Calculations on Bi2Ge2O7 (space group Fd-3m) with r2SCAN meta-GGA yield a volume of 12.0 Å³/atom.

Calculations on BaSrTiRuO$_6$ (space group F$\bar{4}$3m, No. 216) with rVV10 yield a net magnetic moment of 0.20 μB/atom.

With DFT (PBEsol), we obtain for CuPS$_3$ (space group P4$_2$/mnm, No. 136) (under 2 GPa) a hole mass (harmonic mean over directions) of 1.216 m_e.

Calculations on Ag4SnBi (space group F-43m) with r2SCAN meta-GGA yield a formation energy of 0.12 eV/atom.

With HSE06 hybrid DFT, we obtain for monoclinic WO3 (space group P21/c) a volume of 13.7 Å³/atom. In the lab, it shows a volume of 13.24 Å³/atom (diffraction).

Calculations on PbHg$_2$ZnTe$_4$ (space group R3m, No. 160) with HSE06 hybrid DFT yield a formation energy of -0.32 eV/atom.

Calculations on ScTe$_2$ (space group Immm, No. 71) with DFT-LDA (remark: doubtful: it includes the strain energy of another functional's geometry) yield a formation energy of -1.04 eV/atom.

With HSE06 hybrid DFT, we obtain for SrPdCu$_4$ (space group P$\bar{6}$m2, No. 187) (biaxially strained by +1.5% in the (0001) plane, cell otherwise fixed) a calculated band gap of 0.00 eV.

Calculations on O3-NaScO2 (space group R-3m) with DD-RSH-CAM yield a calculated smallest direct gap of 8.167 eV and a median energy of the optical transitions of 12.11 eV.

Calculations on C$_{14}$H$_{16}$Cl$_2$N$_2$O$_6$ (space group P$\bar{1}$, No. 2) (under 1 GPa) with DD-RSH-CAM yield a calculated band gap of 4.14 eV.

Calculations on CH$_8$N$_4$O$_4$Te (space group P$\bar{1}$, No. 2) with TASK yield a calculated band gap of 4.14 eV.

With MS-PBEl, we obtain for CoGe (space group F$\bar{4}$3m, No. 216) a density of states within about 0.2 eV of the Fermi level of 0.588 states/eV per atom and a mean Fermi velocity of 5.017 10⁵ m/s.

With r2SCAN meta-GGA, we obtain for Au2C2N2SeS (space group Pm) a hole mass (harmonic mean over directions) of 0.942 m_e.

Calculations on MnPd$_2$ (space group Pnma, No. 62) with DFT (PBEsol) yield a net magnetic moment of 0.00 μB/atom.

Calculations on NiAg2Mn2O6 (space group R3) (at 6 GPa) with AM05 yield a largest spin moment on one atom of 2.567 μB.

With r2SCAN meta-GGA, we obtain for TiFe$_2$Si$_3$ (space group Cmmm, No. 65) a volume of 13.9 Å³/atom.